CHGNet 0.3.0 (machine-learned potential) run on InGaO3 [Cm], +0.8% uniaxial strain along [001] finished: strain energy = 0.265 meV atom⁻¹, axial stress under uniaxial loading (tensile positive) = 0.801 GPa
PBE run on K2BiNbO6 [Fm-3m] finished: G_VRH = 92.05 GPa, polycrystalline Young's modulus (Hill) = 223.9 GPa, single-crystal elastic constant C11 = 300.6 GPa, single-crystal elastic constant C12 = 46.79 GPa, single-crystal elastic constant C44 = 74.08 GPa, ν (Hill average) = 0.216
LDA run on Ta5NbC6 [P-6, #174] finished: calculated E_gap = 0.00 eV
PBE run on GeSnO4 [P21/c, #14], under biaxial strain of -0.8% in the (001) plane finished: calculated minimum direct energy gap = 0.844 eV
LDA run on rutile magnesium fluoride [P42/mnm, #136], initial structure: rutile finished: static dielectric constant = 5.0 [observed: static permittivity 5.289 (powder, 300 K, capacitance at 1 kHz)]
MACE-MPA-0 (machine-learned potential) run on HfZr3Nb2N6 [P3m1] finished: atomic volume = 11.7 A^3/atom
r²SCAN run on CdZnS2 [P3m1], -1.5% biaxial strain in the (0001) plane finished: strain energy = 3.651 meV atom⁻¹, average in-plane stress (tensile positive) = -1.774 GPa
PBEsol run on Ni3Pd [C2/m, #12] finished: magnetization M = 0.58 μB per atom [observed: Ni0.75Pd0.25 (alloy, Fm-3m): saturation moment per atom 0.59 μB]
PBE+D3(BJ) run on MoSSe [P-6m2, #187], under biaxial strain of +0.8% in the (0001) plane finished: strain energy = 1.651 meV atom⁻¹, average in-plane stress (tensile positive) = 1.953 GPa
HSE06@PBE run on Rb2HgF4 [I4/mmm], at 1.5 GPa finished: calculated E_gap = 3.59 eV
PBE run on Bi2SeTe2, sheet, uniaxial strain εyy = -2%, y in-plane and ⊥ shortest lattice vector finished: electron effective mass = 0.10 m0
EAM (force field) run on FeCoPdNi [Pmmm, #47], +1.2% shear deformation between [001] and [100] finished: strain energy = 0.462 meV atom⁻¹, shearing stress (τ) = 1.001 GPa